DFT results

With r²SCAN, we obtain for Ho3Rh3Ga8 in Immm a volume per atom of 17.6 Å³/atom. Calculations on orthorhombic yttrium aluminum carbide YAlC in Cmcm with phonons alone in r2SCAN, at 300 K yield an electron MFP at room temperature (r²SCAN, incl. SOC correction if any) of 20.3 nm and an intrinsic (phonon-limited) resistivity ρ at room temperature of 22.12 uOhm cm. With r2SCAN+rVV10, we obtain for monoclinic cadmium indium sulfide Cd3In2S6 in Cm a crystal density of 4.48 g cm⁻³, an E_compound − E_competing phases of 63 meV/atom and an E_coh per atom of 3.27 eV/atom. With HSE06, we obtain for rhombohedral yttrium bismuth oxide YBiO3 in R3c a computed lowest direct bandgap of 4.46 eV and a computed band-gap energy (incl. SOC) of 3.72 eV. In experiments on YBiO3 (defective fluorite-type cubic, Fm-3m), the smallest direct gap is 3.6 eV (film, spectroscopic ellipsometry and optical transmission). With a fit to the RPA's screening (on r2SCAN's bands), we obtain for Cs2S5 in P212121 an inverse screening radius of 1.20 Å⁻¹. Calculations on rock-salt radium sulphide with r2SCAN+rVV10 yield a computed E_gap of 2.68 eV. Calculations on orthorhombic strontium titanium oxide Sr2Ti3O8 in Pmmn with DD-r2SCANH with spin-orbit coupling yield a computed E_gap of 4.19 eV. Calculations on orthorhombic perovskite CrCaO3 with r2SCAN+U yield an energy advantage of parallel spin alignment over the best alternative arrangement of -13 meV per magnetic atom. With HSE06, we obtain for ZnBe3Te4 in P-43m a computed lowest direct bandgap of 2.70 eV and a computed band-gap energy (incl. SOC) of 2.39 eV. Calculations on tetragonal NiSr2TeO6 in I4/m with r2SCAN+U yield a largest site-resolved magnetic moment of 1.71 Bohr magnetons, a magnetization of 0.00 T and an energy advantage of parallel spin alignment over the best alternative arrangement of -21 meV per magnetic atom. With r²SCAN, we obtain for tetragonal Si3C in P-4m2 a crystal density of 2.72 g cm⁻³, an E_compound − E_competing phases of 412 meV/atom, an E_coh per atom of 5.14 eV/atom and a D(E_F) of 0.07 per eV per atom. Calculations on rhombohedral Mn-Ni-Sn compound Mn5Ni8Sn3 in R-3m with phonons alone in PBEsol, with the spins held in order, at 300 K yield an electron mean free path due to electron-phonon scattering at room temperature of 10.9 nm and an intrinsic (phonon-limited) resistivity ρ at room temperature of 14.11 uOhm cm. Calculations on orthorhombic MgB2C2 in Pnnm with r²SCAN yield a volume per atom of 9.2 Å³/atom. Calculations on a (103)-oriented surface of tetragonal Li-Hg-Tl compound Li2HgTl in P4/mmm with r2SCAN+rVV10 yield a work function of 3.50 eV. Calculations on chalcopyrite lithium aluminum ditelluride with a model fitted to full electron-phonon transport (PBEsol, on bands fitted to HSE06's, with spin-orbit coupling) yield a maximum n-type power factor (direction-averaged, from a model fitted to full matrix elements) of 6.9 μW/(cm K²). With isotropic Eliashberg theory in r2SCAN, we obtain for rhombohedral copper germanide Cu5Ge in R32 an isotropic Migdal–Eliashberg critical temperature of 0.0 K.